Computed values

A titanium substitutional on scandium in Sc3C2 (R-3c) (substitution level 1/18) was studied in r2SCAN, where its density of states within about 0.4 eV of the Fermi level equals 0.633 states/eV per atom.
Al3Pt2 (P-3m1) was studied in HSE06, where its density of states within about 0.4 eV of the Fermi level equals 0.162 states/eV per atom.
the CdIn2GeAs4 (100) surface (I-42m) (9.0-Å-thick slab) was studied in r2SCAN, where its calculated smallest direct gap equals 0.658 eV.
Within PBEsol, a neutral rubidium-on-calcium antisite defect in Rb2CaMgSb2 (P-4m2) (24-atom supercell) is found to have a net spin moment of the cell of 1 μB and a largest spin moment on one atom of 0.137 μB.
Ba2SrAu3O6 (C2/m) was studied in MACE-MPA-0 (machine-learned potential), where its formation energy equals -1.53 eV/atom.
A phosphorus substitutional on nitrogen (site 1 of 2) in ScHf5N6 (C2/m) (substitution level 1/18) was studied in HSE06, where its substitution energy equals 3.37 eV.
Rb2TeSe2 (Cmc21) was studied in N12-SX, where its calculated band gap equals 1.62 eV.
spinel GeCu2O4 (I41/amd) was studied in TPSSh (remark: not the ground state), where its calculated widest gap near the Fermi level equals 1.578 eV, its calculated gap between filled and empty levels equals 1.578 eV and its largest spin moment on one atom equals 0.684 μB. Experiment gives GeCu2O4 (I41/amd) an ordered moment of 0.89 μB (for Cu, 2 K, neutron powder diffraction).